Calculated properties

* Mo(3 1 1) slab, 5.7 Å slab: PET-OMat-S (machine-learned potential) specific surface energy 3.0 J/m2; vs measured: Mo (bcc, Im-3m): mean surface energy = 2.2 J/m²
* 3R-MoS₂, two-dimensional crystal, layer count 3: PBE+D3(BJ) cleavage energy E_cl 0.6 J/m2
* Nb2SeS3Br4 (space group Cm), sheet, 1 layer: r2SCAN+D3(BJ) (remark: doubtful) hole effective mass m_h* harmonically averaged over directions 3.710 m₀
* CoCu (space group P6̄m2, no. 187): PW91 theoretical band gap 0.0 eV
* Mg₂Zn₂SiGeS₈ (space group C2/m, no. 12): r²SCAN average distance from Ge to its 6 nearest neighbors 2.439 Å, average distance from Si to its 6 nearest neighbors 2.357 Å
* HfTi₂N₃ (space group P3̄m1, no. 164): PET-OMat-S (machine-learned potential) compression modulus 252 GPa
* In₄GaAlP₆ (space group P1, no. 1), Mg incorporated on the In sublattice (site 1 of 4), 1/16 substitution: MACE-MPA-0 (machine-learned potential) substitution energy E_sub -0.6 eV
* delta-GaSe, two-dimensional crystal, thickness 1 layer: PBE+D3(BJ) ΔE_f -0.5 eV/atom
* ZnSiN2 (space group P3m1): PBE cell length a 3.073 Å, cell parameter along the c axis 5.271 Å, D_calc 4.681 g/cm^3, ⟨d_NN⟩ 1.792 Å, min. internuclear distance 1.658 Å
* Na₂SeO₄(0 1 0) slab (space group Fddd, no. 70), 7.8 Å slab: r²SCAN ⟨d_NN⟩ 1.834 Å, film thickness measured between the outermost atomic centers 6.985 Å, min. internuclear distance 1.638 Å
* Ti₄H₅ (space group P4̄2m, no. 111), neutral Ti monovacancy, H-rich environment, 36 atoms per supercell: LDA (remark: doubtful: it includes the strain energy of another functional's geometry) defect formation energy 1.7 eV
* S (space group Pm3̄m, no. 221): AM05 DOS within ~0.4 eV of E_F 0.448 states/eV per atom
* 1T-PtSe₂ (space group P3̄m1, no. 164): PBE+D3(BJ) atomic volume 20 Å^3/atom; vs measured: volume = 20.18 Å³/atom (diffraction)
* HfTi2Nb2N5 (space group C2/m), neutral Hf-on-Nb antisite, 30-atom cell: PBE DOS within ~0.4 eV of E_F 0.390 states/eV per atom
* PbSnSTe (space group R3m, no. 160): PW91 (remark: doubtful: the gap is so narrow that the bands may be inverted) conduction-band effective mass 0.12 m₀
* 3C-GeC: PET-OMat-S (machine-learned potential) enthalpy of mixing ΔH_mix with respect to pure Fd3̄m carbon and Fd3̄m germanium 366.4 meV atom⁻¹
* rutile-type IrO₂(0 0 1) slab, 8.0 Å slab: LDA work function Φ 4.8 eV
* NiTiTa₂O₈ (space group Imm2, no. 44), Mo incorporated on the Ta sublattice (site 2 of 2), 1/6 substitution: PBE cell length a 6.676 Å, lattice constant b 6.690 Å, cell parameter along the c axis 6.039 Å, mean distance between the dopant and its 6 nearest neighbours 1.979 Å, relative change in mean atomic volume -0.899 %
* Na₂AuAs (space group Cmcm, no. 63): PBE atomic volume 23 Å^3/atom
* Hf₂SSe₃ (space group C2/m, no. 12), two-dimensional crystal, layer count 3: r²SCAN ionization potential 5.9 eV
* Mg₃Zn₂O₅(1 0 0) slab (space group C2/m, no. 12), 17.1 Å slab: PBE ionization potential 3.8 eV
* PbPSe₃ (space group P2₁/c, no. 14), I incorporated on the Se sublattice (site 1 of 3), 1/24 substitution: PBEsol cell length a 6.985 Å, lattice constant b 7.645 Å, cell parameter along the c axis 11.77 Å, mean distance between the dopant and the closest atom 2.859 Å, relative change in mean atomic volume 1.588 %
* SrTiO₃ (space group P4mm, no. 99): PBE ⟨ε_∞⟩ 6.002, directionally averaged long-wavelength refractive index 2.450; vs measured: SrTiO3 (Pm-3m): refractive index = 2.2907 (at 1400 nm); SrTiO3 (perovskite, Pm-3m): electronic permittivity = 5.2
* PtNi3Si4 (space group Pm), neutral Si-on-Ni antisite (site 2 of 3), 32-atom cell: PBEsol DOS within ~0.4 eV of E_F 0.317 states/eV per atom
* rock salt SrS: r²SCAN cell length a 6.043 Å; vs measured: a = 6 Å (rock-salt)
* TiSnS₄ (space group P2/m, no. 10), two-dimensional crystal, thickness 1 layer: vdW-DF-cx ΔE_f -0.9 eV/atom
* Ge₄SSeTe₂ (space group Pm, no. 6), neutral Ge monovacancy (next to 1 Se and 2 Te), calculated in a cell of 32 atoms: PBE theoretical ε(lowest unoccupied) − ε(highest occupied) 0.000 eV
* AlCl₃ (space group Pm3̄m, no. 221): r²SCAN (remark: doubtful) hole effective mass m_h* harmonically averaged over directions 1.050 m₀
* GaAlNAs (space group P3m1), (11-20) surface, 5.4 Å film: PBE specific surface energy 0.4 J/m2
* bct Sn (space group I4/mmm, no. 139): r²SCAN (remark: doubtful: the k-mesh, or the interpolation on it, may be too coarse) DOS within ~0.4 eV of E_F 0.629 states/eV per atom
* LiCu₂VS₄ (space group P4̄2m, no. 111): LAK atomic volume 22 Å^3/atom
* TiTaSi₂(112̄0) slab (space group P6̄m2, no. 187), 7.3 Å slab: PET-OMAD-S (machine-learned potential) specific surface energy 2.0 J/m2